Crystal & Symmetry & Case & Functional & Remark & Result & measured \\
\hline
CaPdAuZn & R3m & - & PBEsol & without LO-TO splitting & ω_max(Γ) 208 cm⁻¹ & - \\
Zr-In compound Zr3In & P6_3/mmc, #194 & - & HSE03 & - & DOS within ~0.2 eV of E_F 0.729 states/eV per atom; Hill-averaged shear modulus G_H 47.88 GPa; Hill Young's modulus E_H 124.0 GPa; c11 159.9 GPa; c12 78.94 GPa; c13 57.60 GPa & - \\
InGa3N4 & Pm & - & PBEsol & - & volume per atom 12.3 Å^3/atom & - \\
AlAsIn4P4 & I-4m2, #119 & - & HSE06 & - & minimum optical phonon frequency ω_min at the Γ point (imaginary modes negative) 51.55 cm⁻¹ & - \\
RbK2Nb3O9 & P3m1 & - & PET-MAD-S 1.6 (machine-learned potential) & - & directionally averaged lattice thermal conductivity κ_L at 300 K 6.047 W m⁻¹ K⁻¹; lattice thermal conductivity perpendicular to the c axis at 300 K 6.391 W m⁻¹ K⁻¹; lattice thermal conductivity κ_L along c at 300 K 5.358 W m⁻¹ K⁻¹; κ_l,avg (300 K, no isotope scattering) 6.069 W m⁻¹ K⁻¹ & - \\
HfS3Se5Sn3 & P3m1, #156 & - & rVV10 & - & volume per atom 25.5 Å^3/atom & - \\
calcium zinc silicide CaZnSi2 & R-3m, #166 & - & PBEsol & - & minimum optical phonon frequency ω_min at the Γ point (imaginary modes negative) 61.92 cm⁻¹ & - \\
Ca2NO3Ta & Cmcm, #63 & - & SevenNet-0 (machine-learned potential) & - & Hill-averaged shear modulus G_H 66.36 GPa; Hill Young's modulus E_H 169.0 GPa; ν_H 0.273; longitudinal sound velocity v_l (polycrystalline) 6.220 km s⁻¹; S-wave velocity of the polycrystalline material 3.474 km s⁻¹; θ_D from elastic constants 478.4 K & - \\
Pb3SnS4 & C2/m & -1.5% biaxial strain in the (001) plane & PBEsol & - & volume per atom 24.7 Å^3/atom & - \\
famatinite (Cu3S4Sb) & - & -2% uniaxial strain along [100] & SevenNet-l3i5 (machine-learned potential) & - & volume per atom 19.8 Å^3/atom & unstrained Cu3S4Sb (I-42m): volume 19.49 Å³/atom (diffraction) \\
IInO6Ra & P312, #149 & on the lattice of RaAlO6I & HSE06+BSE & - & exciton binding energy (lowest direct state) 1.200 eV; refractive index at 589 nm including excitonic effects 1.856 & - \\
Rh-Co-Al compound Rh2CoAl3 & P4/mmm, #123 & - & PET-OMat-S (machine-learned potential) & - & c44 113.9 GPa; ν_H 0.271; longitudinal sound velocity v_l (polycrystalline) 6.516 km s⁻¹; S-wave velocity of the polycrystalline material 3.651 km s⁻¹; θ_D from elastic constants 515.8 K & - \\
zirconium tantalum tin sulfide ZrTaSnS6 & P3m1, #156 & - & rVV10 & - & DOS within ~0.2 eV of E_F 0.306 states/eV per atom; Hill-averaged shear modulus G_H 24.64 GPa; Hill Young's modulus E_H 61.55 GPa; c11 132.1 GPa; c12 33.16 GPa; c13 13.28 GPa & - \\
lanthanum copper telluride LaCuTe & P-6m2, #187 & - & PBEsol & - & volume per atom 23.5 Å^3/atom & - \\
Ga3InS2Te2 & P3m1, #156 & - & rVV10 & - & Hill-averaged shear modulus G_H 15.06 GPa; Hill Young's modulus E_H 38.50 GPa; c11 65.06 GPa; c12 22.57 GPa; c13 14.14 GPa; c33 38.89 GPa & - \\
Ta-W-Ti compound TaW2Ti2 & I4/mmm, #139 & - & EAM (force field) & - & minimum optical phonon frequency ω_min at the Γ point (imaginary modes negative) 105.0 cm⁻¹ & - \\
ordered Sc0.25Al0.75N & Amm2, #38 & - & PET-MAD-S 1.6 (machine-learned potential) & - & directionally averaged lattice thermal conductivity κ_L at 300 K 89.45 W m⁻¹ K⁻¹; κ_l,avg (300 K, no isotope scattering) 89.52 W m⁻¹ K⁻¹ & - \\
silver gallium aluminum sulfide AgGa4AlS8 & P-42m, #111 & on the lattice of AgGa4AlSe8 & HSE06 & without LO-TO splitting & ω_max(Γ) 427 cm⁻¹ & - \\
titanium ruthenium arsenide TiRuAs & P-62m, #189 & - & PBEsol & - & formation enthalpy -0.75 eV/atom & - \\
sodium lithium rhodium chloride Na2LiRhCl6 & R3, #146 & +1.6% uniaxial strain along [0001], other dimensions held & HSE06 & - & computed electronic band gap 3.73 eV & - \\
zinc titanium oxide Zn2TiO4 & C2/m, #12 & on the lattice of Zn2HfO4 & DD-RSH-CAM & - & computed electronic band gap 5.01 eV & unstrained Zn2TiO4 (cubic inverse spinel, Fd-3m): optical gap 3.56 eV (direct Tauc plot, phase assigned within multiphase powder, diffuse reflectance Tauc plot) \\
BBrO3Sn2 & P321, #150 & on the lattice of Pb2BO3Br & DSH & - & computed minimum direct band gap 4.447 eV & - \\
Lu-Co-Ga compound LuCo4Ga & F-43m, #216 & - & mBEEF & - & formation enthalpy -0.25 eV/atom & - \\
AlAsGeSe & P3m1, #156 & - & r2SCAN+D3(BJ) & - & directionally averaged hole effective mass (harmonic mean) 0.353 mₑ & - \\
hafnium scandium boride HfSc2B6 & P6/mmm, #191 & - & MACE-MPA-0 (machine-learned potential) & - & formation enthalpy -0.94 eV/atom & - \\
Rh-Al-Sn compound Rh2Al2Sn & P-3m1, #164 & - & r2SCAN & - & mass density 7.516 g/cc; mean nearest-neighbour distance 2.499 Å; lattice constant a 4.338 Å; c-axis lattice parameter 5.130 Å; mean Al-site bond distance (CN = 11) 2.841 Å & - \\
Cd5OSe4 & I-4m2, #119 & - & r2SCAN & - & minimum optical phonon frequency ω_min at the Γ point (imaginary modes negative) 30.52 cm⁻¹ & - \\
Na2SScSe3Y & Pm, #6 & - & r2SCAN & - & mass density 3.951 g/cc; mean nearest-neighbour distance 2.769 Å; lattice constant a 6.917 Å; b lattice parameter 3.992 Å; c-axis lattice parameter 7.221 Å; β angle of the conventional unit cell 108.9 degrees & - \\
Mg-Sc-Ru compound MgScRu & P-62m, #189 & - & PBEsol & without LO-TO splitting & ω_max(Γ) 345 cm⁻¹ & - \\
1T-HfS2 & - & - & rVV10 & - & directionally averaged lattice thermal conductivity κ_L at 300 K 9.691 W m⁻¹ K⁻¹; lattice thermal conductivity perpendicular to the c axis at 300 K 13.13 W m⁻¹ K⁻¹; κ_l,avg (300 K, no isotope scattering) 9.743 W m⁻¹ K⁻¹ & - \\
zinc indium lead chloride ZnIn2PbCl6 & R3, #146 & - & PBEsol & without LO-TO splitting & ω_max(Γ) 271 cm⁻¹ & - \\
Pb3S4Se2Sn3 & P3m1, #156 & - & N12 & doubtful: the gap is so narrow that the bands may be inverted & directionally averaged hole effective mass (harmonic mean) 0.248 mₑ & - \\